Calculated properties

[derived from a Pourbaix diagram (r²SCAN, with tabulated energies of ions and oxides)] Ni5SbS2 in I4/mmm, #139: maximum aqueous decomposition free energy per nickel atom between −0.2 and 0.2 V at pH 14 = 0.32 eV